Calculated properties

C50H56F4N4S2 in P-1, No. 2
functional: HSE06+D3(BJ)
theoretical bandgap energy: 0.74 eV

Au4 Ca1 Pt2 in I4/mmm, No. 139, under uniaxial strain of +2.4% in the [110] direction, other dimensions fixed
functional: HISS
theoretical bandgap energy: 0.00 eV

4H-SnS2 in P63mc, +2% uniaxial strain along [11-20]
functional: HSE06+D3
theoretical bandgap energy: 2.14 eV
experiment: unstrained SnS2 (4-layer polytype, P63mc): band gap 2.22 eV (optical absorption)

Ta7Cr in I4/mmm
functional: r2SCAN
theoretical bandgap energy: 0.00 eV